Computed values

When PtTe2 (platinum ditelluride) in #164 (biaxial ε∥ = -2.4%, (0001) plane) is calculated with HSE, the volume is 26.7 Å³ per atom. Measurements on unstrained PtTe2 (P-3m1) find a volume of 24.43 Å³/atom (diffraction). When Zr6GaSi in #200 is calculated with PET-OMat-S (machine-learned potential), the volume is 20.5 Å³ per atom. When Pt7Cu in #225 is calculated with WC, the volume is 14.7 Å³ per atom. Experiment gives Pt7Cu (Fm-3m) a volume of 14.77 Å³/atom (diffraction). We ran DFT-LDA on α-GeTe in R3m and found that its volume is 26.1 Å³ per atom. In the lab, GeTe (Fm-3m) shows a volume of 27.27 Å³/atom (diffraction). We ran GGA-PBEsol on HfZrMoIr in #99 and found that its volume is 17.5 Å³ per atom. When Hg5Se4Te in R-3m is calculated with HISS, the volume is 24.1 Å³ per atom. We ran DFT-LDA on Cs2ScAlTe4 in C2 (+3% biaxial strain in the (001) plane) and found that its volume is 40.2 Å³ per atom. When Ta2NiAl3 in #194 is calculated with r²SCAN, the volume is 14.6 Å³ per atom. We ran HSE on MnFe3 in #221 and found that its volume is 13.6 Å³ per atom. When KSr2NSe in P4/mmm is calculated with PET-OMAD-S (machine-learned potential), the volume is 26.1 Å³ per atom. When Cu3YAl2O6 in #12 is calculated with GGA-PBEsol, the volume is 11.5 Å³ per atom. We ran GGA-PBEsol on In3GaP3Sb in #160 (-1.5% uniaxial deformation along [1-100]) and found that its volume is 25.9 Å³ per atom. When MgIn2Se4 (magnesium indium selenide) in #121 is calculated with HISS, the volume is 28.4 Å³ per atom. When Sr4CaTe5 in #139 is calculated with r²SCAN, the volume is 36.7 Å³ per atom. When Cs2Sn2PSb in #156 is calculated with SOGGA11, the volume is 40.5 Å³ per atom. We ran HSE on Eu2PdCuP2 in P-6m2 and found that its volume is 20.8 Å³ per atom.